PET-MAD-S 1.6+D3(BJ) (machine-learned potential) predicts that Bi2Sb2Se3TeS2 (Cm) has a bulk modulus B of 33 GPa.
revTPSS gives a (110) slab of sodium nitrite (NaNO$_{2}$) (No. 44) (6.1 Å thick) (remark: doubtful: it includes the strain energy of another functional's geometry) a surface energy γ of 0.08 J/m2.
PET-OMAD-S (machine-learned potential) gives HfO2 (Pbca) a volume per atom of 11.4 Å3/atom. Measurements on it find a volume of 11.04 Å³/atom (diffraction).
PBEsol gives the ordered PtGe$_{0.5}$Si$_{0.5}$(100) surface (No. 31) (7.3 Å thick) a density of electronic states g(E) within roughly 0.2 eV on either side of the Fermi level of 0.410 states/eV per atom.